First-principles data

We ran PBEsol on ordered Cs₀.₇₅Rb₀.₂₅Br [#229] and found that its volume per atom is 37.4 A^3/atom. When NiCu5 [P2/m] is calculated with PBEsol, the volume per atom is 11.1 A^3/atom. When H7 Sr1 Ta1 [#11] is calculated with r²SCAN, the volume per atom is 9.9 A^3/atom. In the lab, unstrained AgAlO2 (P63/mmc) shows a volume of 11.09 Å³/atom (diffraction). We ran PBEsol on AgAlO2 [P63/mmc] (+1.2% biaxial strain in the (11-20) plane) and found that its volume per atom is 11.1 A^3/atom. When MgNb5O12 [C2] is calculated with PBEsol, the volume per atom is 15.9 A^3/atom. We ran PBEsol on ordered GaTe₀.₅Se₀.₅ [#46] (+3% (001) biaxial strain) and found that its volume per atom is 25.1 A^3/atom. We ran r²SCAN on Ag1 Au1 Pt6 [#123] (+3% (001) biaxial strain) and found that its volume per atom is 16.0 A^3/atom. We ran LDA on ordered In₀.₈Al₀.₂P₀.₈Sb₀.₂ [#44] (+3% (001) biaxial strain) and found that its volume per atom is 26.2 A^3/atom. When H1 In1 S1 [#6] is calculated with r2SCAN+D3(BJ), the volume per atom is 22.2 A^3/atom. We ran rev-vdW-DF2 on Cu2 F12 Mg1 [#115] and found that its volume per atom is 13.2 A^3/atom. We ran HSEsol on Ni8Ga [I4/mmm] (remark: doubtful) and found that its volume per atom is 10.8 A^3/atom. When Co8 Mo1 Nb1 Ru4 W2 [#107] (under 5 GPa pressure) is calculated with MACE-MPA-0 (machine-learned potential), the volume per atom is 12.5 A^3/atom. Experiment gives Ag1 C1 N1 O1 (P21/m) at ambient pressure a volume of 14.89 Å³/atom (diffraction). We ran HSE06+D3 on Ag1 C1 N1 O1 [#11] (under 3 GPa pressure) and found that its volume per atom is 13.7 A^3/atom. We ran PET-OMAD-S (machine-learned potential) on Pb1 Y2 Zn2 [#127] and found that its volume per atom is 22.5 A^3/atom. We ran HSE06+D3 on carbon disulfide [#136] and found that its volume per atom is 31.0 A^3/atom. When NpCu4Al8 [I4/mmm] (+3% biaxial strain in the (001) plane) is calculated with r²SCAN, the volume per atom is 15.7 A^3/atom.